First-principles data

Tersoff (force field) gives Ge1 Si11 (Cm, No. 8) (-0.8% biaxial strain in the (001) plane) a V/N of 20.0 Å^3/atom.

PBEsol predicts that Ba3Si4 (P42/mnm) has a V/N of 29.7 Å^3/atom.

Stillinger-Weber (force field) predicts that Cd1 Hg3 Te6 Zn2 (P3m1, No. 156) has a V/N of 31.8 Å^3/atom.

PET-OMat-S (machine-learned potential) predicts that Al1 C4 Si1 W6 (P$\bar{6}$m2, No. 187) has a V/N of 12.3 Å^3/atom.

PBEsol predicts that CaCNP (R3m) has a V/N of 19.3 Å^3/atom.

LAK gives CaRh2 (Fd-3m) (at 10 GPa) a V/N of 17.3 Å^3/atom.

PET-OMat-S (machine-learned potential) predicts that Cu3 O1 Sn1 (P$\bar{4}$m2, No. 115) has a V/N of 14.9 Å^3/atom.

r²SCAN predicts that tantalum diboride (TaB$_{2}$) (P6$_{3}$/mmc, No. 194) has a V/N of 9.8 Å^3/atom. As measured, TaB2 (P6/mmm) has a volume of 8.90 Å³/atom (diffraction).

SevenNet-l3i5 (machine-learned potential) predicts that Ag1 Au4 In1 (R3, No. 146) (-1% biaxial strain in the (0001) plane) has a V/N of 18.7 Å^3/atom.

MACE-MPA-0 (machine-learned potential) predicts that S3 Se1 Te1 Zn5 (R3m, No. 160) (-1.2% biaxial strain in the (0001) plane) has a V/N of 22.3 Å^3/atom.

PBEsol gives ScAlN2 (P3m1) (-3.6% uniaxial strain along [11-20]) a V/N of 12.1 Å^3/atom.

MEAM (force field) gives Cu1 Pt1 (Pm$\bar{3}$m, No. 221) a V/N of 12.9 Å^3/atom.

PBEsol predicts that Hf1 O6 Sn1 Sr2 (I4/m, No. 87) (-3% biaxial strain in the (001) plane) has a V/N of 12.8 Å^3/atom.

LDA gives tin selenide (SnSe) (I4/mmm, No. 139) a V/N of 26.1 Å^3/atom. In the lab, SnSe (Fm-3m) shows a volume of 27.27 Å³/atom (diffraction).

PBE gives In1 N5 Sc4 (R$\bar{3}$m, No. 166) (-3% biaxial strain in the (0001) plane) a V/N of 11.3 Å^3/atom.

PET-OMat-S (machine-learned potential) gives FePdNi6 (P4/mmm) (+4.5% biaxial strain in the (001) plane) a V/N of 11.9 Å^3/atom.

revTPSS gives Mg4 O8 Si1 Sn1 (P3m1, No. 156) (+0.5% uniaxial strain along [0001]) a V/N of 11.4 Å^3/atom.

PBE predicts that hcp iron (P6$_{3}$/mmc, No. 194) (remark: doubtful) has a V/N of 10.2 Å^3/atom. In the lab, Fe (Im-3m) shows a volume of 11.78 Å³/atom (diffraction).

Vashishta (force field) predicts that silica (SiO$_{2}$) (Pna2$_{1}$, No. 33) (+1.5% biaxial strain in the (001) plane) has a V/N of 14.5 Å^3/atom. In the lab, unstrained SiO2 (P3121) shows a volume of 12.62 Å³/atom (diffraction).

MACE-MPA-0 (machine-learned potential) gives lithium manganese silicate (Li$_{2}$MnSiO$_{4}$) (Fmm2, No. 42) (+0.5% biaxial strain in the (100) plane) a V/N of 10.9 Å^3/atom. Measurements on unstrained Li2MnSiO4 (Pmn21) find a volume of 10.52 Å³/atom (295 K, diffraction).

PBE predicts that cubic perovskite rubidium zinc fluoride (Pm$\bar{3}$m, No. 221) has a V/N of 14.8 Å^3/atom. When RbZnF3 (P63/mmc) is measured, the volume is 14.50 Å³/atom (diffraction).

SevenNet-l3i5 (machine-learned potential) gives Co3 Ni5 Si8 (Pm, No. 6) a V/N of 12.1 Å^3/atom.

PBEsol+D3 gives Mg1 O2 Zn1 (R$\bar{3}$m, No. 166) a V/N of 9.4 Å^3/atom.

PBE predicts that Al1 In1 N2 (I$\bar{4}$2d, No. 122) has a V/N of 13.1 Å^3/atom.

MACE-MPA-0 (machine-learned potential) gives Si4 Ta1 W1 (Cmmm, No. 65) a V/N of 13.9 Å^3/atom.

SevenNet-0 (machine-learned potential) gives copper aluminum oxide (CuAlO$_{2}$) (R$\bar{3}$m, No. 166) a V/N of 9.3 Å^3/atom. As measured, it has a volume of 10.04 Å³/atom (diffraction).

MACE-MPA-0 (machine-learned potential) predicts that copper indium oxide (CuInO$_{2}$) (P3m1, No. 156) has a V/N of 14.5 Å^3/atom. Measurements on CuInO2 (R-3m) find a volume of 13.60 Å³/atom (diffraction).

MACE-MPA-0 (machine-learned potential) predicts that As1 Ga2 N1 (R3m, No. 160) has a V/N of 17.3 Å^3/atom.

PBEsol predicts that wurtzite indium phosphide (P6$_{3}$mc, No. 186) (+1% biaxial strain in the (0001) plane) has a V/N of 25.6 Å^3/atom. As measured, unstrained InP (F-43m) has a volume of 25.41 Å³/atom (diffraction).

SCAN predicts that Hf2 Mo1 Si8 W1 (Cmm2, No. 35) has a V/N of 14.5 Å^3/atom.

SevenNet-l3i5 (machine-learned potential) gives Sr2RuSnO6 (C2/m) (-0.5% uniaxial strain along [100]) a V/N of 13.2 Å^3/atom.

PBE+U gives nickel oxide (NiO) (P4$_{2}$/mmc, No. 131) a V/N of 9.8 Å^3/atom. Experiment gives NiO (Fm-3m) a volume of 9.08 Å³/atom (diffraction).